DFT results

In the lab, unstrained GeO2 (P42/mnm) shows a volume of 9.21 Å³/atom (diffraction). GGA-PBEsol predicts that rutile GeO2 (P42/mnm) (+1% biaxial strain in the (100) plane) has a volume of 9.5 Å³/atom. GGA-PBE gives monoclinic Bi4AsO4Br (C2/m, No. 12) (uniaxial strain ∥ [100]: -2%) a volume of 19.8 Å³/atom. GGA-PBEsol predicts that Bi4NO4I (C2/m) has a volume of 18.5 Å³/atom. GGA-PBEsol gives Ga3SbAs2 (I-4m2) a volume of 24.6 Å³/atom. MACE-MPA-0 (machine-learned potential) predicts that hexagonal CsInO2 (P63/mmc, No. 194) has a volume of 17.6 Å³/atom. PET-OMat-S+D3(BJ) (machine-learned potential) gives Zn3InGaO6 (R3m) (+1.2% uniaxial strain along [1-100]) a volume of 12.1 Å³/atom. GGA-PBE predicts that monoclinic PtNiGeSi (Pm, No. 6) (-1% (010) biaxial strain) has a volume of 14.5 Å³/atom. GFN1-xTB (tight binding) predicts that trigonal WSSe (P-3m1, No. 164) (uniaxial strain ∥ [11-20]: -0.75%) has a volume of 17.8 Å³/atom. PBE+D3(BJ) gives tetragonal Ba2PbSnF8 (P4mm, No. 99) a volume of 17.8 Å³/atom. SevenNet-0 (machine-learned potential) gives Cs4TiGeCl12 (R-3m) (at 8 GPa) a volume of 23.7 Å³/atom. PET-OMat-S (machine-learned potential) gives trigonal ScMn2Sb2 (P-3m1, No. 164) a volume of 22.6 Å³/atom. GGA-PBEsol predicts that stannite copper cadmium germanium selenide (-3.6% (001) biaxial strain) has a volume of 22.0 Å³/atom. Experiment gives HgAl2S4 (I-4) a volume of 22.07 Å³/atom (diffraction). r²SCAN predicts that HgAl2S4 (I-4) has a volume of 22.7 Å³/atom. In experiments on unstrained BaTiO3 (Amm2), the volume is 12.87 Å³/atom (diffraction). GGA-PBEsol predicts that orthorhombic BTO (Amm2, No. 38) (+2% (010) biaxial strain) has a volume of 13.3 Å³/atom. PET-OMat-S (machine-learned potential) gives tetragonal SrCuNiAs2 (I-4m2, No. 119) (+0.75% (110) biaxial strain) a volume of 18.5 Å³/atom. Measurements on Mg3Sb2 (P-3m1) find a volume of 26.18 Å³/atom (diffraction). MACE-MPA-0+D3(BJ) (machine-learned potential) predicts that Mg3Sb2 (P-3m1) has a volume of 25.6 Å³/atom.